Calculated properties

CoS2 in Pa-3
functional: WC
density of states N(E) averaged over approximately E_F ± 0.4 eV: 0.605 states/eV per atom
spin polarization near E_F: 20.80 %
maximum site-projected spin moment: 0.634 μB
observed: ordered moment = 0.9 μB (pyrite, for Co, 2 K)

Cu₂S₂Sr in I4/mmm, N at the S position (N(S)), 1 in every 10 substituted
functional: PBE0
remark: doubtful: the moment doesn't fit the electron count, so bands are partly filled on this k-mesh
calculated largest spacing between adjacent energy levels near the Fermi level: 1.320 eV
calculated HOMO-LUMO gap: 0.000 eV
net spin magnetic moment per cell: 0.750 μB
maximum site-projected spin moment: 0.178 μB

(001)-oriented theta-Al₂O₃ surface in C2/m, 11.0 Å slab
functional: HSE06@PBE
EA: 3.40 eV
observed: Al2O3 (amorphous): electron affinity = 3 eV

(10-10)-oriented Al₂In surface in P-3m1, 13.3 Å slab
functional: GGA-PBE
surface formation energy: 0.28 J/m^2

(010)-oriented AlInN₅Sc₂Y surface in Imm2, 9.2 Å slab
functional: GGA-PBEsol
IP: 3.89 eV

Li₄NbO₁₂Ta₃ in R3
functional: GGA-PBEsol
E_form: -2.76 eV atom⁻¹

ordered Hf₀.₅Zr₀.₅S₂ in P2/m, isolated sheet, 1L
functional: LDA
remark: doubtful: it includes the strain energy of another functional's geometry
E_form: -1.64 eV atom⁻¹

Ba₃KO₉Ru₂ in P6₃/mmc, neutral O vacancy defect (Vac(O)) (6-fold site), supercell size: 30 atoms, reference: pure elements
functional: GGA-PBE
E_f: 2.49 eV

Cu6Zn in C2/m, (100) surface, 15.4 Å film
functional: PET-OMat-S (machine-learned potential)
surface formation energy: 1.64 J/m^2

(11-20)-oriented rhombohedral NaNbO₃ surface in R3c, 8.1 Å slab
functional: LDA
EA: 4.63 eV

ScHfSi in P63/mmc, (11-20) surface, 9.3 Å film
functional: optB88-vdW
remark: doubtful: it includes the strain energy of another functional's geometry
surface formation energy: 1.46 J/m^2

(11-20)-oriented ilmenite-type GeO₃Zn surface in R-3, 5.0 Å slab
functional: r²SCAN
surface formation energy: 1.25 J/m^2

BiNaO₆Ti₂ in R3, neutral Na antisite on the Ti site (Na(Ti)) (6-fold site), supercell size: 30 atoms, reference: pure elements
functional: GGA-PBE
E_f: 8.70 eV

(101)-oriented CoSn₂ surface in I4/mcm, 6.1 Å slab
functional: GGA-PBE
remark: doubtful: it includes the strain energy of another functional's geometry
surface formation energy: 0.61 J/m^2

Al₂In₃N₆Sc in C2/m
functional: GGA-PBEsol
static relative permittivity: 35.5

Ni₁₇Th₂ in P6₃/mmc, neutral Th vacancy defect (Vac(Th)) (18-fold site), 38-atom supercell
functional: r²SCAN
mean radial displacement of the defect's first coordination shell (positive outward): -0.016 Å
largest host-atom relaxation distance: 0.037 Å

B2Al3P4As in R3m, Si substituting for P (site 2 of 4), 1 in 16
functional: GGA-PBEsol
ΔE_sub: 0.63 eV

InO₃Ti in R3c
functional: PBE+rVV10L
magnetic moment per atom: 0.14 μB per atom

Al₃As₆Ga₅InSb₃ in P31m
functional: PET-OMAD-S (machine-learned potential)
atomic volume: 25.2 Å³ per atom

C15 TaV₂ in Fd-3m, neutral Ta vacancy defect (Va(Ta)), 24-atom host supercell, Ta-rich regime
functional: r2SCAN+SOC
remark: doubtful: it includes the strain energy of another functional's geometry
E_f: 5.91 eV

ordered Hf₀.₂Zr₀.₈Se₂ in R-3m
functional: GGA-PBE
density of states N(E) averaged over approximately E_F ± 0.4 eV: 0.331 states/eV per atom

Bi, (11-20) surface slab, roughly 14 angstroms thick
functional: GGA-PBE
length of lattice vector a: 4.827 Å
lattice parameter b: 7.936 Å
average nearest-neighbor distance: 3.061 Å
thickness between the outermost atoms: 11.30 Å

GaO₄P in I-4
functional: r²SCAN
calculated largest spacing between adjacent energy levels near the Fermi level: 5.481 eV
calculated HOMO-LUMO gap: 5.481 eV
observed: GaO4P (P3121): band gap = 7.1 eV

ordered GeS₀.₅Se₀.₅ in Pmc2₁, isolated sheet, 1L
functional: HSE06@PBE
calculated band gap: 1.72 eV
observed: bulk GeS0.5Se0.5 (alloy, Pnma): band gap = 1.28 eV (optical absorption)

(111)-oriented fluorite-type CoSi₂ surface in Fm-3m, 9.3 Å slab
functional: MACE-MPA-0 (machine-learned potential)
surface formation energy: 1.50 J/m^2

(110)-oriented CsCl-type AlCo surface, 6.0 Å slab
functional: GGA-PBE
surface formation energy: 2.18 J/m^2

AlGaIn₂S₆ in R3
functional: GGA-PBE
directionally averaged hole effective mass (harmonic mean): 0.670 m_e
formation energy referenced to the R3c phases of InGaS₃ and InAlS₃: 1.124 meV atom⁻¹

(001)-oriented orthorhombic Co₂P surface, 9.8 Å slab
functional: GGA-PBEsol
E_vac − E_F: 4.93 eV

O₂Ru, (100) surface slab, ≈11 Å thick, O → S substitution at the outermost O sites
functional: GGA-PBE
density of states N(E) averaged over approximately E_F ± 0.2 eV: 0.597 states/eV per atom

Ge₂Si₄W₃ in C2/m
functional: LDA
smallest interatomic separation: 2.556 Å

(110)-oriented cubic AsGa surface, 8.2 Å slab
functional: HSE06@PBE
EA: 3.60 eV
observed: electron affinity = 4.07 eV (single crystal, (110) face, photoelectric threshold minus gap)

CoGa3 in P42/mnm, (100) surface, 15.7 Å film
functional: GGA-PBE
surface formation energy: 1.46 J/m^2